formula, space group, functional, remark, result, measured
NaAgF6, "R-3, No. 148", r²SCAN, -, magnetic moment per atom 0.0 μB per atom, -
Ta7Os2Sn, "R-3m, No. 166", r²SCAN, -, G-modulus 101 GPa; elastic modulus 266 GPa, -
SBr3, "Pm-3m, No. 221", r2SCAN+D4, -, ρ 3.49 g/cm^3; DOS(E_F) 0.548 per eV per atom, -
Rb2AgIrBr6, "P-3m1, No. 164", r2SCAN+rVV10, -, V/N 31 Å3/atom, -
Co3FeO4, I222, r2SCAN+U, -, E_f -1.3 eV per atom, -
vanadium phosphorus triselenide, "P312, No. 149", r2SCAN+rVV10, -, E_f -0.5 eV per atom, -
Ba3Co3O8, "P21/m, No. 11", r2SCAN+U, -, E_f -2.0 eV per atom, -
Be3B2O3N2, Pmn21, GGA-PBE, -, E_f -2.0 eV per atom, -
KAg2F7, "C2, No. 5", GGA-PBEsol, -, ρ 3.92 g/cm^3, -
La2YbO4I, "P4/mmm, No. 123", r²SCAN, -, magnetic moment per atom 0.0 μB per atom, -
NaYbS2, "R-3m, No. 166", r²SCAN, -, V/N 22 Å3/atom, "volume 21.68 Å³/atom (293 K, diffraction)"
CaReN3, C2/c, r²SCAN, -, E_f -0.7 eV per atom, -
La2CoPtO6, P21/c, r2SCAN+U, -, ρ 8.25 g/cm^3, -
Gd3CdC, "Pm-3m, No. 221", r²SCAN, -, calculated band-gap energy 0.0 eV, -
YPd3B2, "P6/mmm, No. 191", r²SCAN, -, V/N 14 Å3/atom, -
LaHgCd, "P63/mmc, No. 194", r2SCAN+rVV10, -, E_f -0.5 eV per atom, -
NaCuV2O6, "Immm, No. 71", r²SCAN, -, maximum magnetic moment on an individual atom 0.49 μB; saturation magnetization 0.00 T; absolute DOS spin polarization at E_F 97 %, -
Na3AlF6, P21/c, HSE, -, calculated band-gap energy 9.2 eV, -
Ni2CuAl5, "R3m, No. 160", r²SCAN, -, V/N 14 Å3/atom, -
copper monoselenide, "C2/c, No. 15", HSE, -, calculated band-gap energy 0.0 eV, -
Ta3Mn2SiC, "Fd-3m, No. 227", r²SCAN, the magnetic order is undecided, magnetic moment per atom 0.4 μB per atom, -
MgZrSe2, "P63/mmc, No. 194", HSE, -, calculated band-gap energy 0.7 eV, -
La3CuSiS7, "P63, No. 173", "HSE06, on the structure from r2SCANh", -, ion-clamped dielectric constant from the HSE06 hybrid functional 6.11, -
AgMnCl3, "R3c, No. 161", r²SCAN, -, E_f -1.2 eV per atom, -